{"compound": "CaB6", "space_group": "Pm-3m", "method": "MS2", "effective isotropic shear modulus μ [GPa]": 90.8, "E_iso [GPa]": 229, "isotropic transverse contraction ratio": 0.259, "elastic stiffness constant C11 [GPa]": 465, "elastic stiffness constant C12 [GPa]": 4.5, "elastic stiffness constant C13 [GPa]": 4.5, "observed": "Young's modulus 452 GPa (CaB6 type)"}
{"compound": "LaRu4P12", "space_group": "Im-3", "method": "HSE06+D3", "effective isotropic shear modulus μ [GPa]": 121, "E_iso [GPa]": 302, "isotropic transverse contraction ratio": 0.251, "elastic stiffness constant C11 [GPa]": 357, "elastic stiffness constant C12 [GPa]": 124, "elastic stiffness constant C13 [GPa]": 124}
{"compound": "Ti2GeC MAX phase", "method": "PBEsol", "effective isotropic shear modulus μ [GPa]": 116, "E_iso [GPa]": 282, "isotropic transverse contraction ratio": 0.221, "elastic stiffness constant C11 [GPa]": 308, "elastic stiffness constant C12 [GPa]": 83.2, "elastic stiffness constant C13 [GPa]": 107}
{"compound": "AlAs (aluminum arsenide)", "method": "BEEF-vdW", "effective isotropic shear modulus μ [GPa]": 41.1, "E_iso [GPa]": 102, "isotropic transverse contraction ratio": 0.243, "elastic stiffness constant C11 [GPa]": 104, "elastic stiffness constant C12 [GPa]": 47.5, "elastic stiffness constant C13 [GPa]": 47.5, "observed": "shear modulus 44 GPa, Young's modulus 116 GPa, Poisson's ratio 0.27, C11 119.9 GPa (zincblende), C12 57 GPa (zincblende, 298 K)"}
{"compound": "pyrite iron disulfide", "method": "RPBE", "effective isotropic shear modulus μ [GPa]": 128, "E_iso [GPa]": 295, "isotropic transverse contraction ratio": 0.155, "elastic stiffness constant C11 [GPa]": 368, "elastic stiffness constant C12 [GPa]": 30.1, "elastic stiffness constant C13 [GPa]": 30.1, "observed": "shear modulus 132.5 GPa (pyrite), Young's modulus 299.9 GPa (pyrite), Poisson's ratio 0.15 (pyrite, isotropic polycrystalline average), C11 381.8 GPa (single crystal, 300 K), C12 31 GPa (pyrite, single crystal, 298 K)"}
{"compound": "hafnium nickel tin half-Heusler", "method": "revPBE+D3", "effective isotropic shear modulus μ [GPa]": 85.6, "E_iso [GPa]": 213, "isotropic transverse contraction ratio": 0.243, "elastic stiffness constant C11 [GPa]": 264, "elastic stiffness constant C12 [GPa]": 74.6, "elastic stiffness constant C13 [GPa]": 74.6, "observed": "shear modulus 65.9 GPa (half-Heusler, isotropic polycrystal, printed as c44, RUS), Young's modulus 161.1 GPa (half-Heusler, polycrystal, hot-pressed, RUS), Poisson's ratio 0.223 (half-Heusler, polycrystal, RUS)"}
{"compound": "spinel manganese ferrite", "space_group": "Fd-3m", "method": "revPBE", "effective isotropic shear modulus μ [GPa]": 51.2, "E_iso [GPa]": 137, "isotropic transverse contraction ratio": 0.339, "elastic stiffness constant C11 [GPa]": 187, "elastic stiffness constant C12 [GPa]": 119, "elastic stiffness constant C13 [GPa]": 119}
{"compound": "orthorhombic zinc monoantimonide", "space_group": "Pbca", "method": "r²SCAN", "effective isotropic shear modulus μ [GPa]": 35.1, "E_iso [GPa]": 87.2, "isotropic transverse contraction ratio": 0.242, "elastic stiffness constant C11 [GPa]": 99.2, "elastic stiffness constant C12 [GPa]": 33.4, "elastic stiffness constant C13 [GPa]": 33.8, "observed": "shear modulus 30.6 GPa (polycrystal, 295 K, from ultrasonic speeds and density), Young's modulus 80.6 GPa (single crystal, 300 K, Hill average of ultrasonic elastic constants), Poisson's ratio 0.253 (single crystal, 300 K, Hill average of ultrasonic elastic constants)"}
{"compound": "Al2SiO4(OH)2", "space_group": "Pnma", "method": "LAK", "effective isotropic shear modulus μ [GPa]": 114, "E_iso [GPa]": 279, "isotropic transverse contraction ratio": 0.222, "elastic stiffness constant C11 [GPa]": 364, "elastic stiffness constant C12 [GPa]": 86.8, "elastic stiffness constant C13 [GPa]": 125}
{"compound": "matlockite-type lead fluorobromide", "method": "LAK", "effective isotropic shear modulus μ [GPa]": 17.0, "E_iso [GPa]": 44.9, "isotropic transverse contraction ratio": 0.324, "elastic stiffness constant C11 [GPa]": 77.7, "elastic stiffness constant C12 [GPa]": 39.2, "elastic stiffness constant C13 [GPa]": 35.2}
{"compound": "rutile magnesium fluoride", "method": "r2SCAN+D4", "effective isotropic shear modulus μ [GPa]": 55.4, "E_iso [GPa]": 142, "isotropic transverse contraction ratio": 0.278, "elastic stiffness constant C11 [GPa]": 145, "elastic stiffness constant C12 [GPa]": 97.9, "elastic stiffness constant C13 [GPa]": 66.3, "observed": "shear modulus 54.7 GPa (298 K, ultrasonic pulse superposition), Young's modulus 138 GPa (298 K), Poisson's ratio 0.276 (single crystal), C11 138 GPa (single crystal), C12 87 GPa (tetragonal, single crystal, 298 K), C13 62 GPa (single crystal)"}
{"compound": "rocksalt lithium hydride", "method": "PBE+D3", "effective isotropic shear modulus μ [GPa]": 51.8, "E_iso [GPa]": 109, "isotropic transverse contraction ratio": 0.0552, "elastic stiffness constant C11 [GPa]": 106, "elastic stiffness constant C12 [GPa]": 8.3, "elastic stiffness constant C13 [GPa]": 8.3, "observed": "shear modulus 35 GPa (polycrystal, 298 K, 7Li isotope, ultrasound), Young's modulus 78.1 GPa (polycrystal, 298 K, 6Li isotope, ultrasound), Poisson's ratio 0.086 (polycrystal, 298 K, 6Li isotope, ultrasound), C11 65.31 GPa (single crystal, 298 K, natural Li isotopes, adiabatic), C12 14.8 GPa (NaCl type, single crystal, 298 K, 7Li isotope, ultrasonic)"}
{"compound": "chalcopyrite cadmium germanium arsenide", "space_group": "I-42d", "method": "LDA", "effective isotropic shear modulus μ [GPa]": 31.1, "E_iso [GPa]": 80.5, "isotropic transverse contraction ratio": 0.295, "elastic stiffness constant C11 [GPa]": 95.5, "elastic stiffness constant C12 [GPa]": 51.8, "elastic stiffness constant C13 [GPa]": 52.3, "observed": "shear modulus 29.5 GPa, Young's modulus 76 GPa, Poisson's ratio 0.315, C11 94.5 GPa (chalcopyrite, single crystal, 290 K, ultrasonic wave velocity), C12 59.6 GPa (chalcopyrite, single crystal, 290 K, ultrasonic wave velocity), C13 59.6 GPa (single crystal)"}
{"compound": "rocksalt strontium telluride", "method": "HSEsol", "effective isotropic shear modulus μ [GPa]": 22.9, "E_iso [GPa]": 56.8, "isotropic transverse contraction ratio": 0.241, "elastic stiffness constant C11 [GPa]": 87.4, "elastic stiffness constant C12 [GPa]": 11.1, "elastic stiffness constant C13 [GPa]": 11.1}
{"compound": "WB4 (tungsten tetraboride)", "space_group": "P63/mmc", "method": "PBE", "effective isotropic shear modulus μ [GPa]": 212, "E_iso [GPa]": 512, "isotropic transverse contraction ratio": 0.211, "elastic stiffness constant C11 [GPa]": 554, "elastic stiffness constant C12 [GPa]": 121, "elastic stiffness constant C13 [GPa]": 103}
{"compound": "hexagonal close-packed thulium", "method": "HSE06", "remark": "perhaps far from converged in the k-mesh", "effective isotropic shear modulus μ [GPa]": 35.7, "E_iso [GPa]": 85.3, "isotropic transverse contraction ratio": 0.193, "elastic stiffness constant C11 [GPa]": 95.7, "elastic stiffness constant C12 [GPa]": 31.9, "elastic stiffness constant C13 [GPa]": 15.2, "observed": "shear modulus 30.4 GPa (hcp, 300 K), Young's modulus 75.5 GPa (hcp), Poisson's ratio 0.213 (298 K), C11 92.5 GPa (ultrasonic velocities at room temperature), C12 33.5 GPa (ultrasonic velocities at room temperature)"}
{"compound": "wulfenite (lead molybdate)", "space_group": "I41/a", "method": "B3LYP", "effective isotropic shear modulus μ [GPa]": 21.6, "E_iso [GPa]": 58.3, "isotropic transverse contraction ratio": 0.353, "elastic stiffness constant C11 [GPa]": 96.6, "elastic stiffness constant C12 [GPa]": 61.3, "elastic stiffness constant C13 [GPa]": 49.0, "observed": "shear modulus 24.45 GPa (298 K, Hill average from single-crystal elastic constants, ultrasonic pulse), Young's modulus 66 GPa, Poisson's ratio 0.35, C11 109.2 GPa (experiment of Coquin 1971), C12 68 GPa (wulfenite, 298 K), C13 52.8 GPa (experiment of Coquin 1971)"}
{"compound": "dreyerite (bismuth vanadate)", "method": "r2SCAN0", "effective isotropic shear modulus μ [GPa]": 40.2, "E_iso [GPa]": 110, "isotropic transverse contraction ratio": 0.363, "elastic stiffness constant C11 [GPa]": 214, "elastic stiffness constant C12 [GPa]": 52.7, "elastic stiffness constant C13 [GPa]": 97.6}
{"compound": "wolframite-type indium tantalate", "method": "r2SCAN+D3", "effective isotropic shear modulus μ [GPa]": 76.9, "E_iso [GPa]": 204, "isotropic transverse contraction ratio": 0.324, "elastic stiffness constant C11 [GPa]": 277, "elastic stiffness constant C12 [GPa]": 161, "elastic stiffness constant C13 [GPa]": 159}
{"compound": "rock-salt ZrN", "space_group": "Fm-3m", "method": "LAK", "effective isotropic shear modulus μ [GPa]": 149, "E_iso [GPa]": 373, "isotropic transverse contraction ratio": 0.251, "elastic stiffness constant C11 [GPa]": 520, "elastic stiffness constant C12 [GPa]": 114, "elastic stiffness constant C13 [GPa]": 114, "observed": "shear modulus 157 GPa (cubic rocksalt), Young's modulus 510 GPa (fcc), Poisson's ratio 0.22 (sound velocity), C11 471 GPa (295 K, neutron scattering), C12 88 GPa (295 K, neutron scattering)"}
{"compound": "C15 ZrFe2", "space_group": "Fd-3m", "method": "r2SCAN+D3", "effective isotropic shear modulus μ [GPa]": 87.4, "E_iso [GPa]": 217, "isotropic transverse contraction ratio": 0.241, "elastic stiffness constant C11 [GPa]": 238, "elastic stiffness constant C12 [GPa]": 90.1, "elastic stiffness constant C13 [GPa]": 90.1, "observed": "shear modulus 75.6 GPa (C15 Laves, polycrystal, corrected for porosity, ultrasonic pulse-echo), Young's modulus 186 GPa (polycrystal, sound velocities), Poisson's ratio 0.26 (polycrystal, derived from the sound-velocity E and G of Okada et al.)"}
{"compound": "ZnSO4·7H2O", "space_group": "P212121", "method": "SCAN", "effective isotropic shear modulus μ [GPa]": 10.7, "E_iso [GPa]": 28.5, "isotropic transverse contraction ratio": 0.328, "elastic stiffness constant C11 [GPa]": 34.9, "elastic stiffness constant C12 [GPa]": 22.9, "elastic stiffness constant C13 [GPa]": 23.3}
{"compound": "Bi2Ge3O9", "space_group": "P63/m", "method": "vdW-DF3-opt2", "effective isotropic shear modulus μ [GPa]": 31.9, "E_iso [GPa]": 79.6, "isotropic transverse contraction ratio": 0.246, "elastic stiffness constant C11 [GPa]": 107, "elastic stiffness constant C12 [GPa]": 22.0, "elastic stiffness constant C13 [GPa]": 33.6}
{"compound": "gamma′-Ni3Al", "space_group": "Pm-3m", "method": "revPBE+D3", "effective isotropic shear modulus μ [GPa]": 104, "E_iso [GPa]": 268, "isotropic transverse contraction ratio": 0.284, "elastic stiffness constant C11 [GPa]": 279, "elastic stiffness constant C12 [GPa]": 170, "elastic stiffness constant C13 [GPa]": 170, "observed": "shear modulus 77 GPa (γ', polycrystalline average), Young's modulus 203.1 GPa (cubic L12, ceramic, 300 K), Poisson's ratio 0.3 (L1_2), C11 223 GPa (single crystal, 300 K), C12 148 GPa (quoted from Yoo)"}